## Cu₂WO₄ in No. 60
HSE06 results
calculated energy gap: 2.97 eV
measured: Cu2WO4 (P1): band gap = 1.97 eV (powder, diffuse reflectance)

## β-Bi₂O₃
G0W0 with spin-orbit coupling results
calculated energy gap: 2.76 eV
measured: band gap = 2.58 eV (β, indirect)

## half-Heusler ScNiSb
r2SCAN results
ΔE_f: -0.98 eV/atom

## Sm₅Ag₈In₃ in No. 221
r2SCAN results
atomic volume: 22.7 A^3/atom

## BaAu in No. 63, (101) face
r2SCAN results
work function: 2.33 eV

## Nb₁₃O₃₃ in No. 5
r2SCAN results
ΔE_f: -2.83 eV/atom

## MgGa₂Al₂O₇ in No. 11
r2SCAN results
atomic volume: 10.1 A^3/atom

## Ag₂MgSn₃Se₂S₆ in No. 166, (011̄5) face
r2SCAN results
remark: may be polar
surface energy: 0.49 J/m²

## Sc₁₇TaMo₂TcO₃₆ in No. 1
HSE06 results
calculated energy gap: 2.31 eV

## Zn₂GaPN₄ in No. 4, (101) face
r2SCAN results
surface energy: 1.51 J/m²

## KDyS2 in R-3m
HSE06 results
D_calc: 4.26 g/cc
energy relative to competing phases: -195 meV/atom

## MgHgSn2As4 in I-4, interstitial H
the study of a defect (r2SCAN+rVV10, against HSE06's band edges) results
ΔE_f of the defect at midgap under optimal growth conditions for its formation: 1.03 eV

## NaTiS₄ in No. 15
r2SCAN results
atomic volume: 24.4 A^3/atom

## In₂GeS₄ in No. 74
r2SCAN+rVV10 results
ΔE_f: -0.56 eV/atom

## Ca₁₅CuO₁₆ in No. 71
r2SCAN0 results
remark: the magnetic order is undecided
net magnetization: 0.03 μB/atom

## W(AsO₃)(AsO₄) in No. 147
r2SCAN+U results
atomic volume: 14.7 A^3/atom

## Sr₃O₂Te in No. 71, (011) face
r2SCAN results
remark: on (011), next to O and Sr
r2SCAN E_act for surface dissociation of H₂ (gas-phase initial state): 0.04 eV
r2SCAN E_act for H₂_ads dissociation: 0.14 eV
DFT-r2SCAN transition-state energy for bond cleavage in H₂: 0.04 eV
energy of dissociatively adsorbed H₂ with adjacent fragments, using the r²SCAN functional: -0.57 eV

## SrZn₂As₂ in No. 164
r2SCAN+rVV10 results
D_calc: 5.55 g/cc
energy relative to competing phases: -91 meV/atom
cohesive energy per atom: 3.09 eV/atom

## CsC6 in P6/mmm
r2SCAN results
atomic volume: 13.6 A^3/atom

## Mn8AlSi15O40 in P1
r2SCAN+U results
remark: the magnetic order is undecided
largest local moment: 4.19 μ_B
J_s: 0.36 T
E(lowest non-FM order) − E(FM): -1 meV per magnetic atom

## Zn₁₅Al in No. 187, face: (0 0 1)
r2SCAN+rVV10 results
average surface energy γ_avg of the Wulff particle: 0.86 J/m²
dominant facet family's share of the equilibrium crystal shape (ECS) area: 37 %
equilibrium crystal shape (ECS) flatness: 1.71
elongation of the equilibrium morphology: 1
sphericity of the Wulff shape: 0.89
formation energy ΔE_f for a 5 nm crystallite: 0.118 eV/atom

## TlTm3V4O16 in P-4m2
the study of doping limits (r2SCAN, against HSE06's band edges) results
p-type doping limit above the VBM: 0.95 eV
n-type pinning energy below the CBM: 0.41 eV

## Sr₅LaAlHf₃Ge₂O₁₈ in No. 5
r2SCAN, of the electrons alone, at long wavelengths results
birefringence magnitude: 0.017
optical refractive index: 2.018

## B2 HfIr, (110) face
PBEsol results
surface energy: 1.59 J/m²